Q: What does HSE give for CuInGeSe4 (space group I-4)?
A: The computed Eg^dir is 1.73 eV.

In the lab, Bi2Ga4O9 (Pbam) shows a band gap of 2.75 eV (powder).
Q: What does r2SCANh give for Bi2Ga4O9 (space group Pbam)?
A: The computed Eg^dir is 4.23 eV, the computed Eg^SOC is 4.04 eV, the mass density is 7.20 g/cm3 and the ΔE vs. competing phases is -23 meV/atom.